Computed values

CsHBrI (#6) / GW (G0W0@HSE06) / calculated smallest direct gap 6.458 eV
Sr2PbO4 (P21/m), on the lattice of Sr2GeO4 / HSE06 / calculated smallest direct gap 3.472 eV; vs expt.: unstrained Sr2PbO4 (orthorhombic Pbam): band gap 1.75 eV (powder, 300 K, UV-Vis diffuse reflectance)
zinc-blende CdSe / HSE06 / calculated smallest direct gap 1.504 eV; vs expt.: band gap 1.7 eV (sphalerite, 300 K, direct)
Sn3As4 (#215) / AM05 / calculated smallest direct gap 0.526 eV
AlP (P42/mnm) / rSCAN / calculated smallest direct gap 2.197 eV; vs expt.: AlP (zincblende, F-43m): smallest direct gap 3.62 eV (298 K)
Li2MgGeTe4 (#82), +2% biaxial strain in the (001) plane, other dimensions held / HSE06 / calculated smallest direct gap 2.130 eV
CsRbV2N4 (F-43m), +2% uniaxial strain along [110] / DD-RSH-CAM / calculated smallest direct gap 1.335 eV
magnesite (MgCO3), -4.5% uniaxial strain along [1-100] / ωB97X / calculated smallest direct gap 12.98 eV
Cd4SSe3 (R3m), +2% biaxial strain in the (0001) plane, other dimensions held / HSE06 / calculated smallest direct gap 1.461 eV / energy relative to the unstrained cell 8.107 meV/atom / mean in-plane stress, positive in tension 2.216 GPa
chalcopyrite MgSiP2 (I-42d), -0.75% uniaxial strain along [001] / GLLB-SC / calculated smallest direct gap 2.407 eV; vs expt.: unstrained MgSiP2 (chalcopyrite, I-42d): band gap 2.34 eV (UV-vis-NIR transmittance)
AlBN2 (Pmn21), +2% biaxial strain in the (100) plane / GLLB-SC / calculated smallest direct gap 7.068 eV
CsBa2F5 (#139) / HSE06 / calculated smallest direct gap 7.956 eV
3R-MoSe2 (R3m), -0.8% uniaxial strain along [0001] / HSE06+D3(BJ) / calculated smallest direct gap 1.907 eV; vs expt.: unstrained MoSe2 (P63/mmc): smallest direct gap 1.57 eV (300 K, A exciton transition energy, exciton binding not added)
MgZrN2 (#141), -3% biaxial strain in the (001) plane, other dimensions held / AM05 / calculated smallest direct gap 0.423 eV
Sn2PbSiO8 (C2/m), on the lattice of Sn2GeSiO8 / mBJ / calculated smallest direct gap 2.941 eV
ordered In0.4Ga0.2Al0.4N (#160), -1% uniaxial strain along [1-100] / HSE06 / calculated smallest direct gap 1.895 eV
Ba3Sb2O8 (R-3m), +1.2% biaxial strain in the (0001) plane / DSH / calculated smallest direct gap 6.441 eV
B3As2Sb (Imm2), +1.2% biaxial strain in the (010) plane / PBEsol / calculated smallest direct gap 1.268 eV
LiZn2ScO4 (#121) / r2SCAN / calculated smallest direct gap 3.344 eV
Ag3NbSeTe3 (#160) / r2SCAN0 / calculated smallest direct gap 1.478 eV
Cs5CuO2Te (#123), at 1 GPa / r2SCAN+D3(BJ)-ATM / calculated smallest direct gap 0.997 eV
RbH2SI (#51) / DSH / calculated smallest direct gap 6.745 eV
SrIn2I4 (C2/m), at 2 GPa / DD-r2SCANH+SOC / calculated smallest direct gap 3.370 eV
rhombohedral BaTiO3 / GW (G0W0@HSE06) / calculated smallest direct gap 4.601 eV; vs expt.: BaTiO3 (tetragonal, P4mm): smallest direct gap 3.05 eV (single crystal, 298 K, from k^2 extrapolation, optical absorption edge)